First-principles data

CaNiSn2 in Cmcm, orthorhombic by DFT (r2SCAN) => atomic volume 23 Å³ per atom
Ru3B2 in P63/mmc, hexagonal by DFT (r2SCAN) => atomic volume 11 Å³ per atom
Ni8Rh4GeSb8Te7 in P3m1, trigonal by DFT (r2SCAN) => atomic volume 21 Å³ per atom
CsSc2Zr2N5 in P21/m, monoclinic by DFT (r2SCAN) => atomic volume 16 Å³ per atom
KBaBi6 in Fm-3m by DFT (r2SCAN) => atomic volume 33 Å³ per atom
RhTaO4 in I41md, tetragonal by DFT (r2SCAN) => atomic volume 11 Å³ per atom
TiW2N5 in Cmcm, orthorhombic by DFT (r2SCAN) => atomic volume 12 Å³ per atom
CdNi2O4 in I41/amd, tetragonal by hybrid DFT (HSE06) => atomic volume 11 Å³ per atom
NaLiSc2Te4 in Cccm, orthorhombic by r²SCAN+rVV10 => atomic volume 27 Å³ per atom
BiMgTeI3 in P3m1, trigonal by r²SCAN+rVV10 => atomic volume 37 Å³ per atom
InTe2 in P-3m1, trigonal by r²SCAN+rVV10 => atomic volume 30 Å³ per atom
UN in R-3m, rhombohedral by r²SCAN+rVV10 => atomic volume 15 Å³ per atom [experimental value: UN (Fm-3m): volume 14.62 Å³/atom (diffraction)]
Al2V4O9 in P-3c1, trigonal by DFT (r2SCAN) => atomic volume 9 Å³ per atom
Sr32O31 in P2/m, monoclinic by DFT (r2SCAN) => atomic volume 18 Å³ per atom
HfNbS4 in P2/m by r²SCAN+rVV10 => atomic volume 21 Å³ per atom
Sr2Gd5Sb3Te4 in I4/mmm, tetragonal by DFT (r2SCAN) => atomic volume 32 Å³ per atom
HgCdTeS in R3m by HSE06+D3 => atomic volume 29 Å³ per atom
PdTi2O6 in P42/mnm, tetragonal by DFT (r2SCAN) => atomic volume 11 Å³ per atom
Li2Al2TiSi3O12 in P21 by DFT (r2SCAN) => atomic volume 11 Å³ per atom
MgPt3B2 in P6222, hexagonal by DFT (r2SCAN) => atomic volume 13 Å³ per atom
KPtGa2 in P21/c by r²SCAN+rVV10 => atomic volume 24 Å³ per atom
BiCoO3 in R-3 by r²SCAN+U => atomic volume 15 Å³ per atom
TlNi15CrSi7O32 in R3m, rhombohedral by r²SCAN+U => atomic volume 10 Å³ per atom
Fe2Co in I4/mmm by DFT (r2SCAN) => atomic volume 12 Å³ per atom